Computed values

vdW-DF-cx gives Cu$_{2}$Rh [P$\bar{3}$m1] an enthalpy of formation of 0.0 eV per atom.
LAK gives Ti$_{2}$LaNaO$_{6}$ [P4/mmm] an effective mass of electrons of 0.71 m_e.
PBE+D3(BJ) gives GaS [R$\bar{3}$m] (-2.4% equibiaxial strain in (0001)) a computed electronic band gap of 1.7 eV. Experimentally, GaS (3-layer polytype, R-3m) has a band gap of 2.55 eV (film, room-temperature photoluminescence).
DFT-PBEsol gives Na3SbAs2Cl2 [Fmm2] (at 4.5 GPa) a unit cell dimension a of 8.918 Å, a cell length b of 11.35 Å, a length of lattice vector c of 6.553 Å, a ρ of 4.119 g/cm3, an average nearest-neighbor distance of 2.756 Å and a d$_{min}$(Na–first shell) of 2.761 Å.
MACE-MPA-0 (machine-learned potential) gives hexagonal HfB$_{2}$ (-0.8% [0001] uniaxial strain) a minimum optical phonon frequency ω$_{min}$ at the Γ point (imaginary modes negative) of 370.3 cm-1.
PBE+U gives Cr$_{2}$SrO$_{5}$ [C2/m] a unit cell dimension a of 16.49 Å, a cell length b of 3.836 Å, a length of lattice vector c of 9.418 Å and a cell angle beta (conventional cell) of 101.7 degrees.
DFT-PBEsol gives ordered Cr$_{2}$S$_{1.5}$Se$_{1.5}$ [R3] (-0.8% [0001] uniaxial strain) a volume per atom of 17 Å³ per atom.
vdW-DF-cx gives hexagonal BN (+1% [1$\bar{1}$00] uniaxial strain) (remark: doubtful) a hole effective mass (harmonic mean over directions) of 0.919 m_e.
PBE+D3(BJ) gives ordered Hf$_{0.5}$Zr$_{0.5}$S$_{2}$ [P2/m] (-2% equibiaxial strain in (100)) a maximum distance from Hf to its first-shell neighbors of 2.527 Å and a (100) out-of-plane strain of 0.701 %.
DFT (LDA) predicts that In2GaAlO6 [No. 8] has a volume per atom of 11 Å³ per atom.
DFT-PBEsol gives perovskite-type Mn$_{4}$C [Pm$\bar{3}$m] (remark: doubtful) a total magnetic moment per atom of 0.0 Bohr magnetons per atom.
WC predicts that Mo$_{2}$SbS$_{2}$ [P2$_{1}$/m] has a computed electronic band gap of 0.0 eV.
PW91 predicts that Hf4WSi5 [R-3m] (at 9 GPa) has a computed electronic band gap of 0.0 eV.
revTPSS gives Al$_{3}$AuHf$_{2}$ [R$\bar{3}$m] a computed electronic band gap of 0.0 eV.
DFT-PBEsol gives AgZr$_{2}$C [P6$_{3}$/mmc] (+1% equibiaxial strain in (0001)) a (0001) out-of-plane strain of -0.806 %.
MACE-MPA-0 (machine-learned potential) gives MoSi4Ti2W [Pmm2, orthorhombic] (under biaxial strain of +3% in the (001) plane) (remark: doubtful: it relaxed to a cell whose proportions differ from the given one's by over 8%) an E$_{strain}$ of 19.86 meV/atom and an average of the two in-plane principal stresses (tension taken as positive) of 7.005 GPa.
DFT-PBE predicts that Ti$_{2}$Zr$_{3}$Pb$_{5}$O$_{15}$ [R3m] (-2.4% equibiaxial strain in (0001)) has a volume per atom of 14 Å³ per atom.
HSE06@PBE predicts that Zn2Cd2Se3Te [Pmm2] has a computed minimum direct energy gap of 1.135 eV.
DFT-PBE gives HfSi$_{2}$N$_{4}$ [Cc] an avg. NN distance at the Hf site (4 neighbors) of 2.098 Å.
r2SCAN+rVV10 predicts that Cu$_{2}$Ru$_{4}$Ta$_{3}$Ti$_{3}$ [P$\bar{3}$m1] (+2.4% equibiaxial strain in (0001)) has a computed electronic band gap of 0.0 eV.
optB88-vdW predicts that a sheet of Ge2SSe (-1% biaxial strain in its plane) has an electron affinity (EA) of 3.3 eV.
DFT-PBEsol gives TiO$_{2}$ [P3$_{1}$21] a unit cell dimension a of 5.712 Å, a length of lattice vector c of 6.273 Å, a ρ of 2.245 g/cm3, an average nearest-neighbor distance of 1.808 Å, a d$_{min}$(Ti–first shell) of 1.808 Å and a maximum distance from Ti to its first-shell neighbors of 1.808 Å. When TiO2 (phase not stated) is measured, the density is 4.24 g/cm³ (ceramic, true density).
DFT (r2SCAN) gives Ti$_{2}$AlCuO$_{6}$ [R3] (-0.75% equibiaxial strain in (0001)) (remark: doubtful) an average electronic part of the relative permittivity of 8.294 and a n$_{∞}$ (orientational average) of 2.880.
DFT-PBEsol gives AlGaO$_{3}$ [R3c] (+1% [1$\bar{1}$00] uniaxial strain, lateral dimensions fixed) an average nearest-neighbor distance of 1.890 Å, a d$_{min}$(O–first shell) of 1.878 Å and a maximum distance from O to its first-shell neighbors of 2.104 Å.
DFT-PBEsol predicts that B$_{5}$Sb$_{3}$As$_{2}$ [Imm2] has an effective mass of electrons of 0.30 m_e.
DFT-PBEsol gives Cs2AgBiBr6 [P4/mmm] (P4/mmm order with 33% unlike pairs) a ΔE relative to the Fm$\bar{3}$m configuration of 53.03 meV/atom.
DFT-PBEsol gives TiCoCu2 [Pmmm] (+1.5% uniaxial strain along [100]) a total magnetic moment per atom of 0.1 Bohr magnetons per atom.
MACE-MPA-0 (machine-learned potential) predicts that a 2D sheet of ordered Mo$_{0.5}$W$_{0.5}$S$_{2}$ has an enthalpy of formation of -0.9 eV per atom.
PET-MAD-S 1.6 (machine-learned potential) gives δ-TiN a volume per atom of 10 Å³ per atom. As measured, it has a volume of 9.49 Å³/atom (diffraction).
CHGNet 0.3.0+D3(BJ) (machine-learned potential) predicts that GaAl2N3 [P3m1] (on the lattice of ScAl2N3) (remark: without LO-TO splitting) has a maximum zone-center phonon frequency (no LO-TO splitting) of 654 cm-1.
DFT (r2SCAN) predicts that a 2D sheet of LaI$_{2}$ has a minimum optical phonon frequency ω$_{min}$ at the Γ point (imaginary modes negative) of 63.98 cm-1.
DFT-PBE predicts that a 2D sheet of Bi$_{2}$Se$_{3}$ (both in-plane lattice constants changed by +2%) has an E$_{strain}$ of 5.406 meV/atom and an average in-plane stress (tensile positive) of 1.517 N/m.